First-principles data

Q: What does r²SCAN+rVV10 give for the potassium niobium sulfide KNbS2 [P2_1/m, #11]?
A: The bulk modulus is 72 GPa.

Task: estimate the r2SCAN result for RhH3 [R-3c].
Answer: bulk modulus 83 GPa

Task: estimate the r2SCAN result for Rh13Al2 [P-1].
Answer: bulk modulus 258 GPa

Task: estimate the r2SCAN result for tin telluride [P2_13, #198].
Answer: bulk modulus 17 GPa
As measured, SnTe (Fm-3m) has a bulk modulus of 37.8 GPa (isotropic average of measured elastic constants).

Task: estimate the r²SCAN+rVV10 result for the cesium zinc telluride Cs2ZnTe2 [Ibam, #72].
Answer: bulk modulus 18 GPa

Task: estimate the r²SCAN+rVV10 result for intermetallic CoNi3Be4 [Im-3m, #229].
Answer: bulk modulus 208 GPa

Task: estimate the r2SCAN result for scheelite SrWO4 [I41/a].
Answer: bulk modulus 73 GPa
In the lab, it shows a bulk modulus of 64 GPa.

Q: What does r2SCAN give for YMg9 [R-3m]?
A: The bulk modulus is 37 GPa.

Task: estimate the r2SCAN result for intermetallic YCu2Zn [P6_3/mmc, #194].
Answer: bulk modulus 90 GPa

Task: estimate the r²SCAN+rVV10 result for Cd2PCl [I-42d, #122].
Answer: bulk modulus 41 GPa

Q: What does r2SCAN give for the rubidium thallium aluminum oxide RbTlAl2O4 [Pbca, #61]?
A: The bulk modulus is 79 GPa.

Task: estimate the r2SCAN result for Li2O [I41/amd].
Answer: bulk modulus 62 GPa
In the lab, Li2O (Fm-3m) shows a bulk modulus of 82 GPa (300 K, from elastic constants by inelastic neutron scattering).

Task: estimate the r2SCAN result for GdBiFe2O6 [Pmn21].
Answer: bulk modulus 183 GPa

Task: estimate the r2SCAN result for Al5Ge3 [Cmcm].
Answer: bulk modulus 75 GPa

Q: What does r2SCAN give for the neodymium palladium platinum oxide Nd2PdPtO5 [Pna2_1, #33]?
A: The bulk modulus is 100 GPa.

Task: estimate the r²SCAN+rVV10 result for pyrite-type gold diantimonide.
Answer: bulk modulus 86 GPa

Q: What does r2SCAN give for KAsP2O7 [P2_1/c, #14]?
A: The bulk modulus is 23 GPa.

Task: estimate the r²SCAN+rVV10 result for the copper beryllium gallium selenide CuBe2GaSe4 [I-4, #82].
Answer: bulk modulus 78 GPa

Q: What does PBEsol give for the indium tungsten nitride InWN2 [P-6m2, #187]?
A: The bulk modulus is 162 GPa.

Q: What does r²SCAN+rVV10 give for Ba(IO3)2·H2O [P-1, #2]?
A: The bulk modulus is 39 GPa.
When BaH2I2O7 (C2/c) is measured, the bulk modulus is 37.2 GPa (single crystal, 295 K, high-pressure single-crystal X-ray diffraction to 15 GPa).

Task: estimate the r²SCAN+rVV10 result for Na3Sc4NbO6N2 [R-3m, #166].
Answer: bulk modulus 141 GPa

Q: What does r²SCAN+U give for SrW2O6 [C2/m]?
A: The bulk modulus is 98 GPa.

Q: What does r2SCAN give for Nb2CAs MAX phase?
A: The bulk modulus is 216 GPa.
Measurements on it find a bulk modulus of 224 GPa (295 K, synchrotron X-ray diffraction in a diamond anvil cell to 41 GPa).

Q: What does r²SCAN+U give for the potassium vanadium oxide K3VO3 [C2/m, #12]?
A: The bulk modulus is 43 GPa.

Task: estimate the r²SCAN+rVV10 result for the cesium tungsten selenide Cs2WSe4 [Pnma, #62].
Answer: bulk modulus 16 GPa

Task: estimate the r2SCAN result for the lanthanum platinum oxide LaPt2O4 [I4_1/a, #88].
Answer: bulk modulus 161 GPa

Task: estimate the r2SCAN result for Ca4ZrTiNb2O12 [P-1].
Answer: bulk modulus 171 GPa

Task: estimate the r²SCAN+rVV10 result for the sodium zinc tin oxide Na2ZnSnO4 [I-4, #82].
Answer: bulk modulus 57 GPa

Task: estimate the r2SCAN result for Sn2GeSi [I-42d].
Answer: bulk modulus 59 GPa

Q: What does r2SCAN give for Be5Si2N6 [Pmm2, #25]?
A: The bulk modulus is 239 GPa.

Q: What does r2SCAN give for the zinc beryllium nitride ZnBe2N2 [Cmc2_1, #36]?
A: The bulk modulus is 81 GPa.

Task: estimate the r²SCAN+rVV10 result for titanium(IV) nitrate [P2_1/c, #14].
Answer: bulk modulus 13 GPa